Computed values

La4NAsSb2 (space group P2/m) by LDA => density of states within about 0.2 eV of the Fermi energy 0.281 states/eV per atom
K2Mg2AsP (space group P4mm), 1 + 1 superlattice by PBEsol => isotropic shear modulus μ (Hill approximation) 20.41 GPa, isotropic Young's modulus in the Voigt–Reuss–Hill (VRH) scheme 50.10 GPa, maximum phonon frequency at Γ (simulation cell) 321.3 cm⁻¹, Poisson's ratio (Hill) 0.227, longitudinal sound velocity vl (polycrystalline) 4.781 km/s, isotropic aggregate VS 2.840 km/s
LiAgIn2Se3Te (space group P1) by vdW-DF-cx => conduction-band effective mass 0.11 m_0
Cd6HgS6Se (space group R3m) by PBEsol => softest optical mode frequency at q = 0 (negative if unstable) 18.90 cm⁻¹
ZrCuSn (space group P63mc), +0.5% biaxial strain in the (0001) plane by LDA => density of states within about 0.2 eV of the Fermi energy 0.389 states/eV per atom
intermetallic Pt4Al7Sn (space group P-43m) by PET-OMAD-S (machine-learned potential) => mean atomic volume 17.7 Å3/atom
hafnium tantalum carbide Hf3TaC4 (space group Pmmm) by LDA => density of states within about 0.2 eV of the Fermi energy 0.202 states/eV per atom
Y5SbAs4 (space group Immm), on the lattice of Sc5SbAs4 by PBEsol (remark: without LO-TO splitting) => maximum zone-center phonon frequency (no LO-TO splitting) 296 cm⁻¹
Pd4Pt2Ge3 (space group Amm2) by BEEF-vdW => mean atomic volume 15.9 Å3/atom
B1 TiC by AM05 => mean atomic volume 9.9 Å3/atom; vs lab value: volume 10.13 Å³/atom (diffraction)
Nb2S3Se (space group Pm) by r2SCAN+rVV10 => mean atomic volume 20.3 Å3/atom
intermetallic SrCdAl4 (space group Cmmm) by PBEsol => mean atomic volume 21.8 Å3/atom
strontium cadmium oxide SrCdO2 (space group Pnma) by r2SCAN => mean atomic volume 15.1 Å3/atom
AcHgO6I (space group P312), +1.5% biaxial strain in the (0001) plane by MACE-MPA-0 (machine-learned potential) => strain energy Es 3.830 meV atom⁻¹, mean in-plane stress (negative in compression) 2.502 GPa
intermetallic Pd3Au (space group I4/mmm), -2.25% biaxial strain in the (100) plane by PET-OMat-S (machine-learned potential) (remark: without LO-TO splitting) => maximum zone-center phonon frequency (no LO-TO splitting) 200 cm⁻¹
intermetallic Ta2Nb (space group P4/nmm) by GAM => mean atomic volume 18.3 Å3/atom
Li3Cl2At (space group Imm2) by r2SCAN+D3(BJ) => conduction-band effective mass 0.40 m_0
intermetallic Au2Cu (space group C2/m) by PBEsol => density of states within about 0.4 eV of the Fermi energy 0.300 states/eV per atom
Au2HgSnS3Te (space group Cm) by PET-MAD-S 1.6 (machine-learned potential) => bulk modulus B0 25 GPa
AlSiP (space group P3m1), -4.5% uniaxial strain along [0001], other dimensions held by r2SCAN => average nearest-neighbor distance ⟨dNN⟩ 2.291 angstrom, minimum first-shell coordination distance d_min of Al 2.291 angstrom, first-shell Al bond distance (max.) 2.395 angstrom
intermetallic HfRhNiCu (space group Pmmm) by r2SCAN+rVV10 => ΔHf -0.56 eV atom⁻¹
Al4PAsSb2 (space group I-4) by BEEF-vdW => hole conductivity effective mass (directional harmonic mean) 0.270 m_0
Ruddlesden-Popper K3Zn2F7, +1.6% biaxial strain in the (100) plane by PBEsol => calculated Eg^dir 5.339 eV
bismuth tungsten oxide Bi2WO6 (space group Aea2), -2.25% uniaxial strain along [010] by r2SCAN => strain energy Es 1.896 meV atom⁻¹, uniaxial stress (tension positive) -1.916 GPa
lanthanum scandium sulfide LaSc3S4 (space group Pm-3m), -0.75% biaxial strain in the (001) plane by HSE12 => density of states within about 0.2 eV of the Fermi energy 0.426 states/eV per atom, strain energy Es 1.881 meV atom⁻¹, mean in-plane stress (negative in compression) -2.058 GPa
intermetallic ZrInAl2 (space group P4/mmm) by optB88-vdW => density of states within about 0.2 eV of the Fermi energy 0.523 states/eV per atom
InAlBP3 (space group Cm) by r2SCAN => ΔHf -0.33 eV atom⁻¹
potassium indium molybdenum oxide KInMo2O8 (space group P-3m1) by PBEsol (remark: without LO-TO splitting) => maximum zone-center phonon frequency (no LO-TO splitting) 966 cm⁻¹
gold cobalt phosphide AuCoP (space group P4/nmm) by PBEsol (remark: doubtful: the cell is unstable against strain in DFT) => elastic tensor component C11 19.77 GPa, elastic tensor component C12 308.1 GPa, elastic tensor component C13 160.7 GPa, elastic tensor component C33 256.5 GPa, elastic tensor component C44 -68.47 GPa
Y2Pt3PdZn2 (space group P3m1) by TPSS (remark: doubtful: it includes the strain energy of another functional's geometry) => ΔHf -0.89 eV atom⁻¹
La2O2Te (space group I4/mmm), +2.25% uniaxial strain along [110] by PET-OMat-S (machine-learned potential) => mean atomic volume 22.9 Å3/atom; vs lab value: unstrained La2O2Te (I4/mmm): volume 22.13 Å³/atom (diffraction)
molybdenum niobium nitride MoNb5N6 (space group P-62m) by PET-OMat-S (machine-learned potential) => mean atomic volume 10.8 Å3/atom